Simulation summary

At the HSE06 level, C12H20N2O5 (space group P-1, #2) shows a theoretical band-gap energy of 2.36 eV.
At the HSE06 level, Mo2CaO4 (space group Cmcm, #63) shows a theoretical band-gap energy of 2.86 eV.
According to HSE06, half-Heusler BiNiTm (remark: 4f levels left out) has a theoretical band-gap energy of 0.26 eV.
At the r²SCAN level, AgPd7 (space group Fm-3m, #225) shows a theoretical band-gap energy of 0.00 eV.
At the r2SCAN+rVV10 level, CoFrP (space group C2/m, #12) shows a theoretical band-gap energy of 0.00 eV.
At the HSE06 level, C12H9ClMnN8 (space group P-1, #2) shows a theoretical band-gap energy of 1.83 eV.
As measured, SnZnO3 (R-3) has a band gap of 3.7 eV (powder, optical absorption). According to HSE06, SnZnO3 (space group R-3c, #167) has a theoretical band-gap energy of 3.15 eV.
At the r²SCAN level, Fe3V3Ta6C2 (space group Imm2, #44) shows a theoretical band-gap energy of 0.00 eV.
At the HSE06 level, CrLi7N4 (space group P42/nmc, #137) shows a theoretical band-gap energy of 1.66 eV.
According to HSE06, AlInCu2Se2S2 (space group C2, #5) has a theoretical band-gap energy of 1.74 eV.
According to GW (G0W0@r2SCAN), Au2MgF8 (space group P21/c, #14) has a theoretical band-gap energy of 6.16 eV.
According to r²SCAN, ZrMg6Sc2 (space group P6/mmm, #191) has a theoretical band-gap energy of 0.00 eV.
According to HSE06, SrPtSn (space group P-62m) has a theoretical band-gap energy of 0.00 eV.
At the HSE06 level, BaGaBO3F2 (space group P63/m, #176) shows a theoretical band-gap energy of 7.22 eV.
At the r2SCAN+U level, Mg14CuCaO16 (space group Pmmm, #47) shows a theoretical band-gap energy of 1.43 eV.
According to HSE06, Mg5Pr4Ge6 (space group Cmc21, #36) (remark: 4f levels left out) has a theoretical band-gap energy of 0.00 eV.
According to r2SCAN+U, Pd2NiF9 (space group P321, #150) has a theoretical band-gap energy of 0.10 eV.
According to r2SCAN+rVV10, GdBrF2 (space group R-3m, #166) has a theoretical band-gap energy of 3.61 eV.
According to HSE06, Al2SrS4 (space group Fddd, #70) has a theoretical band-gap energy of 4.81 eV.
According to r²SCAN, In2AuSr2 (space group C2/m, #12) has a theoretical band-gap energy of 0.00 eV.
According to HSE06, Al2Ba3As4 (space group C2/c, #15) has a theoretical band-gap energy of 1.62 eV.
According to HSE06, Cs2KSn2Br7 (space group I4/mmm) has a theoretical band-gap energy of 1.36 eV.
According to HSE06, C11H13BrO2Se (space group Cc, #9) has a theoretical band-gap energy of 3.78 eV.
At the GW (G0W0@r2SCAN) level, Hf3GeO8 (space group P-43m, #215) shows a theoretical band-gap energy of 6.57 eV.
According to HSE06, TiCs6S4 (space group P63mc, #186) has a theoretical band-gap energy of 0.74 eV.
At the HSE06 level, Tl2Cr2TeS6 (space group C2/m) shows a theoretical band-gap energy of 1.04 eV.
According to HSE06, ReHo3O7 (space group C2221, #20) (remark: 4f levels left out) has a theoretical band-gap energy of 1.85 eV.
At the HSE06 level, S4Br2O15 (space group P1, #1) shows a theoretical band-gap energy of 4.11 eV.
According to HSE06, Sn2Ag6Ca (space group P4/mmm, #123) has a theoretical band-gap energy of 0.00 eV.
According to HSE06, ZnLi4Br6 (space group Cc, #9) has a theoretical band-gap energy of 5.42 eV.
According to HSE06, SnPd5Mg2Si2 (space group P4/mbm, #127) has a theoretical band-gap energy of 0.00 eV.
According to r2SCAN+rVV10, CuLuCsSe3 (space group P21/m, #11) has a theoretical band-gap energy of 0.00 eV.